{"formula": "rock-salt CdS (1 0 0) surface", "sg": "Fm-3m", "xc": "r²SCAN", "ionisation energy [eV]": 5.46, "experiment": "CdS (P63mc): ionisation energy 7.26 eV (photoemission)"}